Simulation summary

MnWSn intermetallic (P63/mmc) was studied in PBEsol, where its average volume per atom equals 16.4 Å^3/atom.
Within CHGNet 0.3.0 (machine-learned potential), NbWTi2O8 (Cm) (+1% biaxial strain in the (001) plane) is found to have an E_strain of 1.644 meV atom⁻¹ and a direction-averaged in-plane stress σip (positive for tension) of 1.924 GPa.
ZrHf3O8 (zirconium hafnium oxide) (C222) was studied in PBEsol, where its lattice parameter a equals 5.628 Å, its unit-cell parameter b equals 10.51 Å, its unit-cell edge length c equals 5.629 Å, its mass density equals 7.527 g/cc, its average nearest-neighbor distance equals 2.050 Å and its shortest bond length from O to its first coordination sphere equals 2.046 Å.
Within PBEsol, Cd1 O6 Si2 Zn1 (R3) (under uniaxial strain of +1% in the [1-100] direction) is found to have a mean ε_trans of -0.292 %.
Within PBEsol, TaVC (tantalum vanadium carbide) (P3m1) is found to have an E_f of -0.55 eV atom⁻¹.
Within rev-vdW-DF2, Sn5Cd3O8 (tin cadmium oxide) (P4mm) is found to have an average volume per atom of 18.4 Å^3/atom.
B2 Ba2 Hg1 O6 (R-3m) was studied in MACE-MPA-0 (machine-learned potential), where its lowest zone-center optical phonon frequency (negative if imaginary) equals 55.15 cm^-1.
Within MACE-MPA-0 (machine-learned potential), InN (indium nitride) (F-43m) is found to have a compression modulus of 112 GPa. Measurements on InN (wurtzite, P63mc) find a bulk modulus of 144 GPa (X-ray diffraction).
Within PET-OMAD-S (machine-learned potential), Cl16 Ga4 Hg11 P4 (C2/m) (under uniaxial strain of -2% in the [001] direction) is found to have an average volume per atom of 29.5 Å^3/atom. When unstrained Cl16 Ga4 Hg11 P4 (C2/m) is measured, the volume is 29.07 Å³/atom (293 K, diffraction).
Within revPBE, wurtzite SiGe (P63mc) is found to have a modulus of rigidity (Hill average) of 54.30 GPa, a Hill-averaged Young's modulus of 129.9 GPa, a c11 of 152.1 GPa, a c12 of 37.09 GPa and a c13 of 22.86 GPa.
Within SevenNet-l3i5+D3(BJ) (machine-learned potential), NaInBr4 (sodium indium bromide) (P3m1) (under uniaxial strain of -1.5% in the [11-20] direction) (remark: without LO-TO splitting) is found to have an ω_max(Γ) of 186 cm^-1.
Within PBE, w-BN (P63mc) is found to have a lowest zone-center optical phonon frequency (negative if imaginary) of 471.7 cm^-1.
Within PBE, FeNiP (iron nickel phosphide) (Pm) (biaxially strained by +2% in the (010) plane, cell otherwise fixed) is found to have a net magnetic moment μ of 0.38 μ_B/atom.
Within PET-OMat-S+D3(BJ) (machine-learned potential), 1T-SnSSe (+0.8% isotropic strain within the (0001) plane) is found to have an E_strain of 1.112 meV atom⁻¹ and a direction-averaged in-plane stress σip (positive for tension) of 0.816 GPa.
MgCdZn2Se4 (P3m1) was studied in HSE06@PBE, where its computed direct band gap equals 1.751 eV.
Within PBE, S1 Sn3 Te2 (P-3m1) (under uniaxial strain of -2% in the [0001] direction) is found to have an E_strain of 1.705 meV atom⁻¹ and an applied uniaxial stress (σ > 0 for tension) of -0.873 GPa.
Within MACE-MPA-0 (machine-learned potential), Sr2PbSnO6 (P4/mmm) is found to have a c44 of 58.30 GPa.
Within WC, TaW intermetallic (Cmmm) (-1.2% isotropic strain within the (001) plane) is found to have a density of states within about 0.2 eV of the Fermi energy of 0.689 states/eV per atom and a mean Fermi velocity ⟨vF⟩ of 6.835 10⁵ m/s.
Within r2SCAN, Ag3CuNi2Sn2 intermetallic (Pm) (under uniaxial strain of -1% in the [001] direction) is found to have a lattice parameter a of 5.188 Å, a unit-cell parameter b of 4.447 Å, a unit-cell edge length c of 5.517 Å, a mass density of 9.684 g/cc, an average nearest-neighbor distance of 2.664 Å and a shortest bond length from Cu to its first coordination sphere of 2.678 Å.
Within PBE, LiLu2ZnIn2 (P-6m2) is found to have an E_f of -0.33 eV atom⁻¹.
Within HSE06, a two-dimensional crystal of GaInSe3 (gallium indium selenide) is found to have a computed direct band gap of 0.863 eV.
Within WC, CuAu-ordered GaAlN2 (P-4m2) (+3% shear strain between [110] and [001]) is found to have a computed direct band gap of 2.749 eV.
BiSeI (Pnma) was studied in PBE+D3(BJ), where its lattice parameter a equals 8.657 Å, its unit-cell parameter b equals 4.209 Å, its unit-cell edge length c equals 10.51 Å, its mass density equals 7.197 g/cc, its average nearest-neighbor distance equals 2.918 Å and its shortest bond length from Bi to its first coordination sphere equals 2.754 Å. In experiments on it, a = 8.707, b = 4.22, c = 10.584 Å (on the paper's own axes) and the density is 7.16 g/cm³ (298 K, X-ray).
Ge4 Pb2 Si1 Sn1 (Amm2) (+1.5% isotropic strain within the (010) plane) was studied in SevenNet-l3i5 (machine-learned potential), where its average volume per atom equals 29.4 Å^3/atom.